Computed values

DFT (PBEsol) gives InAlN2 in P3m1 (on the lattice of GaAlN2) a mean nearest-neighbour distance of 1.862 Å and an average In-site bond length (4 nearest neighbors) of 2.006 Å.

Experiment gives unstrained HfO2 (monoclinic, P21/c) a smallest direct gap of 5.61 eV (powder, 300 K, diffuse reflectance). HSE06@PBE gives t-hafnium(IV) oxide (+1% biaxial strain in the (001) plane) a theoretical minimum direct band gap of 6.418 eV.

AM05 gives PtPd2NiGe4 in Pm (+0.5% biaxial strain in the (001) plane) a DOS near EF (about ±0.2 eV) of 0.314 states/eV per atom.

PW91 predicts that CoPdPt2Ge2Si2 in I4mm (+1% biaxial strain in the (001) plane) has a DOS near EF (about ±0.2 eV) of 0.216 states/eV per atom.

MACE-MPA-0 (machine-learned potential) predicts that V4Co7Ge6 in Im-3m has a formation energy per atom of -0.21 eV/atom.

PBE+D3(BJ) predicts that 1T-PtSe2 in P-3m1 (-3% uniaxial strain along [1-100]) has an average Poisson strain of 1.274 %.

vdW-DF-cx gives AgSe2NbO7 in Cmcm a formation energy per atom of -1.25 eV/atom.

In experiments on Fe2As (P4/nmm), the ordered moment is 1.28 μB (Cu2Sb type, for Fe, M(I) site). DFT (PBEsol) gives tetragonal Fe2As in P4/nmm a DOS near EF (about ±0.2 eV) of 0.939 states/eV per atom, a spin polarisation of the electronic states near the Fermi level of -71.75 % and a largest on-site spin moment of 2.464 Bohr magnetons.

PET-OMAD-S (machine-learned potential) predicts that Cd2SSe in P3m1 has an atomic volume of 26.4 Å^3/atom.

Experiment gives LiBeP (P4/nmm) a volume of 13.15 Å³/atom (diffraction). DFT (PBE) predicts that LiBeP in P4/nmm has an atomic volume of 13.0 Å^3/atom.

SevenNet-0 (machine-learned potential) predicts that ScYAlInO6 in R3 has a C44 of 40.12 GPa, a VRH Poisson's ratio of 0.296, a polycrystalline longitudinal sound velocity of 6.696 km/s, an isotropic aggregate VS of 3.603 km/s and a θD^el of 506.8 K.

Measurements on unstrained AlN (P63mc) find a volume of 10.43 Å³/atom (diffraction). DFT (PBEsol) predicts that wurtzite AlN in P63mc (+0.8% uniaxial strain along [11-20]) has an atomic volume of 10.5 Å^3/atom.

Experiment gives unstrained Al (Fm-3m) a volume of 16.60 Å³/atom (diffraction). DFT (PBEsol) predicts that dhcp aluminium (+1% biaxial strain in the (0001) plane) has an atomic volume of 16.5 Å^3/atom.

RPBE predicts that CoAl2 in Fddd has a DOS near EF (about ±0.4 eV) of 0.655 states/eV per atom.

DFT (PBE) predicts that CdHgSSe in P3m1 (+1.5% uniaxial strain along [11-20]) has an atomic volume of 28.5 Å^3/atom.

r2SCAN meta-GGA predicts that NbW2MoSi8 in P2/m has a crystallographic density Dx of 7.902 g/cm^3, a mean nearest-neighbour distance of 2.618 Å, a length of lattice vector a of 4.561 Å, a b of 4.558 Å, a lattice constant c of 7.898 Å and a lattice angle β of the conventional cell of 90.03 degrees.

DFT (PBEsol) predicts that a freestanding sheet of HfZrSe4 has an electron affinity χ of 5.16 eV.

r2SCAN meta-GGA predicts that Ga2AlNAs2 in Pm has an atomic volume of 18.2 Å^3/atom.

LAK predicts that cadmium metastannate (CdSnO3) in C2/m (remark: doubtful) has a directionally averaged hole effective mass (harmonic mean) of 2.234 m₀.

DFT (PBEsol) gives MgHgS2 in R3m (+3% biaxial strain in the (0001) plane) (remark: without LO-TO splitting) an ω_max(Γ) of 321 cm-1.

DFT-LDA gives In3AlO6 in R3 (-2% biaxial strain in the (10-10) plane) a lattice constant c of 13.65 Å, a crystallographic density Dx of 7.047 g/cm^3, a mean nearest-neighbour distance of 1.960 Å, a shortest center-to-vertex distance in the O coordination polyhedron of 1.870 Å, a first-shell O bond distance (max.) of 2.276 Å and a strain perpendicular to the (10-10) plane of 1.787 %.

optB88-vdW gives L1₀-ordered AgAu an atomic volume of 17.7 Å^3/atom.

When ZnS (F-43m) is measured, the band gap is 3.8 eV (zincblende, direct). revPBE predicts that zinc-blende ZnS in F-43m has a theoretical minimum direct band gap of 2.344 eV.

GFN1-xTB (tight binding) predicts that GaB5N3P3 in Amm2 (remark: doubtful: it relaxed to a cell whose proportions differ from the given one's by over 8%) has an atomic volume of 12.9 Å^3/atom.